Calculated properties

SbVC2, sheet, -1.2% biaxial strain in its plane
functional: DFT-PBE
wavenumber of the lowest-lying optical phonon at the Brillouin zone centre (negative if imaginary): 101.4 cm^-1

monoclinic Cu2NBr in C2, No. 5
functional: DFT-PBEsol
volume per atom: 16.9 Å³/atom

AlAgCu2 in P-3m1
functional: DFT-PBEsol
wavenumber of the lowest-lying optical phonon at the Brillouin zone centre (negative if imaginary): 73.44 cm^-1

trigonal Cu2InAlO4 in P-3m1, No. 164, same cell size and shape as Cu2InGaO4
functional: WC
compression modulus: 123 GPa

orthorhombic KCrVO5 in Pmn2_1, No. 31
functional: DFT-r2SCAN
total magnetic moment per atom: 0.25 μB per atom

orthorhombic ordered Ba0.5Sr0.5Al4 in Cmmm, No. 65, uniaxially strained by +1.6% along [100]
functional: DFT-HSE06
computed energy gap: 0.00 eV

monoclinic MgCd2ZnO4 in Pm, No. 6, (100) biaxial strain, ε = -0.8%
functional: DFT-PBEsol
volume per atom: 13.7 Å³/atom

cubic CsCdCl3, (001) biaxial strain, ε = +3%
functional: GW (G0W0@PBE)
computed smallest valence-to-conduction band gap at the same k-point: 4.331 eV
experiment: unstrained CsCdCl3 (P63/mmc): optical gap 4.75 eV (optical absorption)

In3Ga5Sb8 in P3m1
functional: DFT-PBE
density ρ: 5.326 g/cm^3
average nearest-neighbor distance: 2.739 Å
a: 4.501 Å
lattice parameter c: 29.62 Å
mean distance between the antimony site and the 4 closest atoms: 2.765 Å

1T-TiSe2 in P-3m1, -2.4% biaxial strain in the (0001) plane
functional: LDA+SOC
density of states within about 0.2 eV of the Fermi energy: 0.346 states/eV per atom
average Fermi velocity: 4.637 10⁵ m/s

spinel CdIn2O4 in Fd-3m, -3% biaxial strain in the (110) plane
functional: RPBE
computed energy gap: 0.87 eV

rhombohedral Cu3TeS3Cl in R3m, No. 160, (0001) biaxial strain, ε = -0.8%
functional: DFT-PBE
remark: without LO-TO splitting
ω_max(Γ): 341 cm^-1
experiment: unstrained Cu3TeS3Cl (R3m): highest zone-centre phonon 359 cm⁻¹ (powder, Raman)